Task: estimate the PBEsol result for Ba2LiScO4 (P4/mmm, No. 123) (ε_biax = +0.5% in the (001) plane).
Answer: unit-cell parameter a 4.129 Å, c 7.983 Å, ρ 4.764 g/cc, mean nearest-neighbor separation 2.125 Å, d_min(O–first shell) 1.771 Å and longest center-to-vertex distance in the O coordination polyhedron 2.065 Å

Task: estimate the r2SCAN result for Zr2WSiO8 (R3m).
Answer: unit-cell parameter a 5.944 Å, c 30.61 Å, ρ 2.779 g/cc, mean nearest-neighbor separation 1.779 Å, d_min(Zr–first shell) 1.967 Å and longest center-to-vertex distance in the Zr coordination polyhedron 1.980 Å

Task: estimate the PBE+D3(BJ) result for WReS2Se2 (P-6m2, No. 187) (ε_biax = -1.6% in the (11-20) plane).
Answer: unit-cell parameter a 3.116 Å, c 12.43 Å, ρ 9.312 g/cc, mean nearest-neighbor separation 2.460 Å, d_min(W–first shell) 2.396 Å and longest center-to-vertex distance in the W coordination polyhedron 2.408 Å

Task: estimate the PBE result for GaAl3O6 (R-3).
Answer: unit-cell parameter a 4.926 Å, c 13.69 Å, ρ 4.271 g/cc and mean nearest-neighbor separation 1.879 Å

Q: What does PBE give for YInGa4N6 (Cm, No. 8)?
A: The unit-cell parameter a is 5.863 Å, the unit-cell edge length b is 10.19 Å, the c is 5.355 Å, the ρ is 5.885 g/cc, the mean nearest-neighbor separation is 2.012 Å and the lattice angle β of the conventional cell is 90.07 °.

Q: What does PBE give for MgTi11Si8 (P4/m, No. 83)?
A: The unit-cell parameter a is 6.709 Å, the c is 6.862 Å, the ρ is 4.170 g/cc and the mean nearest-neighbor separation is 2.510 Å.

Q: What does PBE give for YSbO4 (Cmmm) (at 7.5 GPa)?
A: The unit-cell parameter a is 6.798 Å, the unit-cell edge length b is 7.084 Å, the c is 3.234 Å, the ρ is 5.856 g/cc, the mean nearest-neighbor separation is 2.017 Å and the avg. NN distance at the Sb site (6 neighbors) is 2.019 Å.

Task: estimate the r2SCAN result for YSc2InN4 (P2/m, No. 10) (ε_biax = +3.6% in the (001) plane).
Answer: unit-cell parameter a 5.869 Å, unit-cell edge length b 3.416 Å, c 5.665 Å, ρ 5.469 g/cc, mean nearest-neighbor separation 2.334 Å and d_min(Y–first shell) 2.409 Å

Q: What does PBE give for LaPt2B (P6222, No. 180)?
A: The unit-cell parameter a is 5.564 Å, the c is 8.015 Å, the ρ is 12.52 g/cc, the mean nearest-neighbor separation is 2.374 Å, the d_min(La–first shell) is 3.086 Å and the longest center-to-vertex distance in the La coordination polyhedron is 3.330 Å.
Experiment gives LaPt2B (P6222) a = 5.522, c = 7.898 Å (diffraction).

Q: What does rev-vdW-DF2 give for WMoO6 (P21/m) (+1.5% biaxial strain in the (001) plane)?
A: The unit-cell parameter a is 3.898 Å, the unit-cell edge length b is 3.794 Å, the c is 13.90 Å, the ρ is 6.076 g/cc, the mean nearest-neighbor separation is 1.791 Å and the d_min(W–first shell) is 1.709 Å.

Task: estimate the LDA result for Ag3Cu3Sn2 (Pmm2, No. 25) (ε_biax = +1.5% in the (100) plane).
Answer: unit-cell parameter a 4.383 Å, unit-cell edge length b 5.800 Å, c 4.963 Å, ρ 9.892 g/cc, mean nearest-neighbor separation 2.700 Å and d_min(Cu–first shell) 2.651 Å

Q: What does LDA give for Cd2SSe (P4/mmm, No. 123) (under 8 GPa pressure)?
A: The unit-cell parameter a is 3.764 Å, the c is 5.333 Å, the ρ is 7.382 g/cc, the mean nearest-neighbor separation is 2.662 Å, the d_min(Cd–first shell) is 2.662 Å and the longest center-to-vertex distance in the Cd coordination polyhedron is 2.666 Å.